Computed values

revM06 gives pyrite-type PbO2 (space group Pa-3) a calculated electronic band gap of 1.80 eV. Measurements on PbO2 (β, P42/mnm) find an optical gap of 1.7 eV. r2SCAN+rVV10 predicts that 2H-MoTe2 (space group P63/mmc) (+0.75% biaxial strain in the (11-20) plane) has a cell volume per atom of 26.0 Å³/atom. Measurements on unstrained MoTe2 (P63/mmc) find a volume of 24.96 Å³/atom (diffraction).